## potassium lithium magnesium arsenide (KLiMg₂As₂) [P4mm]
PBEsol+D3 results
volume per atom: 23.8 Å^3/atom

## yttrium cobalt boride (YCo₃B₂) [P6/mmm]
PBEsol results
volume per atom: 10.5 Å^3/atom
experiment: volume 11.18 Å³/atom (diffraction)

## Ta-Ag-Ni-Cu compound TaAgNiCu [I-4m2]
r2SCAN+rVV10 results
volume per atom: 14.0 Å^3/atom

## Zr3SSe3Te2 [P3m1]
rVV10 results
volume per atom: 27.3 Å^3/atom

## Al2AsSb [P3m1]
PET-OMAD-S (machine-learned potential) results
volume per atom: 25.9 Å^3/atom

## Ru-Al compound RuAl₇ [Cmmm]
r2SCAN results
volume per atom: 15.0 Å^3/atom

## zinc monosulfide [R3m], +3% (0001) biaxial strain
HSE06 results
volume per atom: 20.8 Å^3/atom
experiment: unstrained ZnS (P63mc): volume 19.81 Å³/atom (diffraction)

## Rb₂NaRhI₄Br₂ [C2/m]
MACE-MPA-0+D3(BJ) (machine-learned potential) results
volume per atom: 35.9 Å^3/atom

## titanium rhodium germanide (TiRh₂Ge₂) [I4/mmm], +3% (001) biaxial strain
PET-OMat-S (machine-learned potential) results
volume per atom: 16.8 Å^3/atom

## Ni-In-Sn compound Ni₄In₅Sn₃ [P-43m]
r2SCAN results
volume per atom: 19.5 Å^3/atom

## CuInSn [F-43m]
LDA results
volume per atom: 20.2 Å^3/atom

## PtNiCu6 [P4/mmm]
PBEsol results
volume per atom: 11.7 Å^3/atom

## Pd-Au-Cu compound Pd₅Au₂Cu [I4/mmm]
HSE06 results
volume per atom: 15.3 Å^3/atom

## Rb₂KNaPt₂C₄ [Cm]
AM05 results
volume per atom: 24.3 Å^3/atom

## Sb₂STe₂ [C2/m]
LDA results
volume per atom: 28.5 Å^3/atom

## WCoPt [Imm2], +2% uniaxial strain along [010]
PET-OMat-S (machine-learned potential) results
volume per atom: 14.0 Å^3/atom

## In₂Al₂AsSb₃ [R3m]
HSE06 results
volume per atom: 30.4 Å^3/atom

## Ta-Nb-Cr-Mo compound TaNb₂Cr₂Mo [Cmmm], +2.4% (010) biaxial strain
LDA results
volume per atom: 15.1 Å^3/atom

## Zn₅S₂Te₃ [Imm2]
PET-OMat-S+D3(BJ) (machine-learned potential) results
volume per atom: 24.4 Å^3/atom

## GeSiC [P3m1]
GFN1-xTB (tight binding) results
volume per atom: 15.4 Å^3/atom

## Ra₂ZnSO₆ [Fm-3m]
LDA results
volume per atom: 12.1 Å^3/atom

## Ca₆SnSe₂S₆ [Fm-3m]
HSE06 results
volume per atom: 25.3 Å^3/atom

## Y3CoAl3Sn2 [P-62m]
MS2 results
volume per atom: 21.1 Å^3/atom

## chalcopyrite CdSnSb₂, +1.2% (100) biaxial strain
PBEsol results
volume per atom: 34.6 Å^3/atom

## Ca-Au compound Ca₂Au [Cmce], ε_[100] = +0.5%, uniaxial
HSE06 results
volume per atom: 34.6 Å^3/atom

## chalcopyrite CGSe
PBEsol+U results
volume per atom: 21.5 Å^3/atom
experiment: volume 21.76 Å³/atom (293 K, diffraction)

## titanium tantalum zirconium nitride (TiTa₃Zr₂N₆) [R32]
BLYP results
volume per atom: 11.4 Å^3/atom

## V3Ru2Ir [C2/m]
r2SCAN results
volume per atom: 13.5 Å^3/atom

## Zn2Sn2Bi3As [C2]
PBEsol results
volume per atom: 31.5 Å^3/atom

## copper thallium gallium selenide (Cu₂TlGaSe₄) [I-4]
LDA results
volume per atom: 22.6 Å^3/atom

## Ag₂ZnSiO₄ [Pc], ε_[001] = +1%, uniaxial
HSE06 results
volume per atom: 13.2 Å^3/atom
experiment: unstrained Ag2ZnSiO4 (Pc): volume 12.98 Å³/atom (diffraction)

## niobium arsenide (Nb₃As) [Pm-3n]
r2SCAN results
volume per atom: 16.8 Å^3/atom
experiment: Nb3As (P42/n): volume 17.22 Å³/atom (diffraction)